Simulation summary

compound; symmetry; system; theory; result; experiment
GaCrF6; P312; -; r2SCAN+U; density 4.48 g/cm³; -
L12 LuAl3; -; -; r2SCAN, from the optical spectrum; plasma energy of the free electrons 6.20 eV; -
CuAlSi2As4; Pc; -; r2SCAN meta-GGA; "density 4.40 g/cm³; energy above competing phases 6 meV/atom; cohesive energy 3.77 eV/atom"; -
BiCrMoO6; Pna21; gap: own, wavelength: 589, thickness: 500; r2SCAN+U; "calculated height of the onset of absorption above the band gap 0.19 eV; calculated Kane energy of the transition across the least direct gap 0.04 eV; refractive index at 589 nm 3.62; birefringence at 589 nm 0.431"; -
BaC6F; P63/mmc; -; r2SCAN meta-GGA; net magnetic moment 0.00 μB per atom; -
sternbergite (AgFe2S3); Cmce; -; r2SCAN meta-GGA; volume 20.6 Å³ per atom; volume 20.36 Å³/atom (diffraction)
Cu5Be2Si2BS10; I-4; -; r2SCAN meta-GGA; net magnetic moment 0.00 μB per atom; -
ErWB4; Pbam; -; r2SCAN meta-GGA; "shear modulus 207 GPa; Young's modulus 479 GPa"; -